r²SCAN+U run on TiWO₄ (space group I4₁/amd, tetragonal) finished: calculated least direct gap = 1.39 eV
DFT-r2SCAN run on K2ThMo3O12 (space group C2/c) finished: volume = 15.4 Å³/atom; vs experiment: volume 15.33 Å³/atom (diffraction)